Simulation summary

With PBEsol, we obtain for HfSiO4 (P2) a volume of 16.5 Å³ per atom. When HfSiO4 (I41/amd) is measured, the volume is 10.73 Å³/atom (diffraction).
With PBEsol, we obtain for matlockite-type BaFI (P4/nmm) (+0.8% uniaxial strain along [100]) a lowest optical phonon at the zone centre (negative if imaginary) of 65.74 cm⁻¹, a mean electronic relative permittivity of 3.899 and a long-wavelength refractive index (mean over directions) of 1.975.
Calculations on TaGe (F-43m, No. 216) (at 4 GPa) with PBEsol (remark: without LO-TO splitting) yield a highest zone-center phonon of 257 cm⁻¹.
With PBEsol, we obtain for TaTe4 (P4/mcc, No. 124) a bulk modulus of 39 GPa.
Calculations on Ca2NH (P-3m1, No. 164) with PET-OMAD-S (machine-learned potential) (remark: without LO-TO splitting) yield a highest zone-center phonon of 743 cm⁻¹.
Calculations on YFe2B2 (I4/mmm, No. 139) with PBE yield a density of states within about 0.2 eV of the Fermi level of 0.731 states/eV per atom, a spin polarisation near the Fermi level of -44.48 % and a largest spin moment on one atom of 0.726 μB.
Calculations on Ba3N (P63/mcm, No. 193) with PET-OMat-S (machine-learned potential) yield a volume of 45.7 Å³ per atom.
With PET-OMat-S (machine-learned potential), we obtain for ordered Cd0.2Hg0.2Zn0.6Te (Cm, No. 8) (+3% uniaxial strain along [001], other dimensions held) an energy relative to the unstrained cell of 4.680 meV/atom and a uniaxial stress, positive in tension of 1.535 GPa.
With LDA, we obtain for Ga7N2P3As2 (Cm, No. 8) a volume of 17.5 Å³ per atom.
With PBE, we obtain for ScYN2 (C2/m, No. 12) a volume of 13.1 Å³ per atom.
Calculations on Ti4AlN3 (P63/mmc) (+3% biaxial strain in the (0001) plane) with GFN1-xTB (tight binding) yield an energy relative to the unstrained cell of 19.63 meV/atom and a mean in-plane stress, positive in tension of 9.538 GPa.
Calculations on Ir2CoNiSi4 (Pm, No. 6) (+5.4% shear strain between [001] and [010]) with PBE (remark: doubtful) yield a density of states within about 0.2 eV of the Fermi level of 0.251 states/eV per atom.
Calculations on Ag3PO4 (C2/c, No. 15) (-1% biaxial strain in the (010) plane) with PBE yield a longest distance from P to its first shell of neighbours of 1.568 Å and a strain normal to the (010) plane of 1.366 %.
Calculations on cubic Li3Sb (+1.2% biaxial strain in the (111) plane) with GW (G0W0@PBEsol) yield a computed smallest direct gap of 2.833 eV. Experimentally, Li3Sb (Fm-3m) has a smallest direct gap of 3.1 eV (film, optical).
Calculations on BaNi2PAs (P4mm, No. 99) (no spin) with PBE yield a volume of 19.4 Å³ per atom.
With mBJ, we obtain for Ta2O5 (Cmmm, No. 65) (+0.5% biaxial strain in the (001) plane) (remark: doubtful) an electron effective mass of 0.54 electron masses.
With r²SCAN, we obtain for RuNiGe4 (R-3m, No. 166) a volume of 16.0 Å³ per atom.
With PBEsol+SOC, we obtain for W (Im-3m) a volume of 15.6 Å³ per atom. Experiment gives it a volume of 15.85 Å³/atom (diffraction).
Calculations on ordered In0.5Al0.5As0.5Sb0.5 (P3m1, No. 156) with PBE yield a density of 4.763 g/cm³, a mean distance to the nearest neighbour of 2.641 Å, a lattice constant a of 4.345 Å, a lattice constant c of 7.219 Å and a mean distance from the In site to its 4 nearest neighbours of 2.743 Å.
Calculations on Al2B2N3Sb (Amm2, No. 38) with PET-OMAD-S (machine-learned potential) yield a formation energy of -0.24 eV per atom.
Calculations on CrSBr (Pmmn, No. 59) with rVV10 yield a magnetic moment of 1.00 μB per atom. Experimentally, CrSBr (Pmmn) has a saturation moment per atom of 0.9167 μB (orthorhombic layered van der Waals, single crystal, in a saturating field, magnetization).
With PBE+D3(BJ), we obtain for InSb3Se2Te4 (Pm) a mean distance from the In site to its 6 nearest neighbours of 2.931 Å.
Calculations on CrAl2B2 (Imm2) with PBEsol yield a computed band gap of 0.00 eV.
Calculations on ordered In0.5Ga0.5Te (P-3m1, No. 164) with PBEsol+D3 yield a volume of 31.4 Å³ per atom.
Calculations on In4P3N (P-43m, No. 215) with LDA yield a Vickers hardness (empirical estimate) of 5.166 GPa, a longitudinal speed of sound in a polycrystal of 4.915 km/s, a transverse speed of sound in a polycrystal of 2.541 km/s and an elastic Debye temperature of 301.4 K.
With SCAN, we obtain for SbVSe4 (P-6m2, No. 187) (no spin) (remark: doubtful: it includes the strain energy of another functional's geometry) an energy relative to the ferromagnetic start of 266.3 meV per V atom.
Calculations on Ca3NiReSe7 (I4mm, No. 107) with PET-OMat-S (machine-learned potential) (remark: without LO-TO splitting) yield a highest zone-center phonon of 236 cm⁻¹.
With LDA, we obtain for Cr2Se3 (R-3, No. 148) a magnetic moment of 0.00 μB per atom.
Calculations on ordered In0.25Ga0.75As0.5Sb0.5 (Pm, No. 6) with SevenNet-0 (machine-learned potential) yield a formation energy of -0.19 eV per atom.
With LDA, we obtain for rhombohedral LaAlO3 (R-3c) (at 9 GPa) a density of 7.011 g/cm³, a mean distance to the nearest neighbour of 1.981 Å and a shortest distance from Al to another atom of 1.855 Å. When LaAlO3 (pseudocubic perovskite, R-3c) at ambient pressure is measured, the density is 6.51 g/cm³ (single crystal, 298 K).
With MS2, we obtain for Li2ZrN2 (P-3m1, No. 164) a lowest optical phonon at the zone centre (negative if imaginary) of 193.7 cm⁻¹.
Calculations on SnGeBi2Te5 (R3m, No. 160) (-0.5% biaxial strain in the (0001) plane) with LDA yield an energy relative to the unstrained cell of 0.385 meV/atom and a mean in-plane stress, positive in tension of -0.395 GPa.